- C8 Mo15 Y1 [P1], dilute-limit Y incorporation: DFT-r2SCAN dissolution energy of the dopant 0.47 eV, dissolution energy per dopant atom at saturation 1.52 eV, volume change per dopant atom 8.6 Å³
- BeSnP2 [Pna21]: r2SCAN+rVV10 theoretical density 3.99 g cm⁻³, energy above the convex hull of competing phases 7 meV/atom, cohesion energy 3.90 eV per atom
- Ti2Os [I4/mmm], (103) surface: DFT-r2SCAN surface energy γ 2.5 J/m2
- 1T-PtSe2 [P-3m1]: r2SCAN+rVV10 volume 21 Å³/atom; vs lab value: volume = 20.18 Å³/atom (diffraction)
- Ge2 Mo2 Nb1 Te5 [I-42m], neutral Mo vacancy: r2SCAN+rVV10 vacancy-induced change in total magnetic moment 0.73 Bohr magnetons
- Al3 Co1 Ti2 [P6_3/mmc]: DFT-r2SCAN theoretical density 4.42 g cm⁻³, energy above the convex hull of competing phases 51 meV/atom, cohesion energy 4.61 eV per atom, electronic density of states at the Fermi level N(EF) 0.44 per eV per atom
- Al1 Hf2 W3 [P6_3/mmc], (11-21) face: DFT-r2SCAN surface energy γ 2.8 J/m2
- Ba2 O11 Te2 V2 [P2_1/m]: DFT-r2SCAN modulus of rigidity (G) 23 GPa, E 60 GPa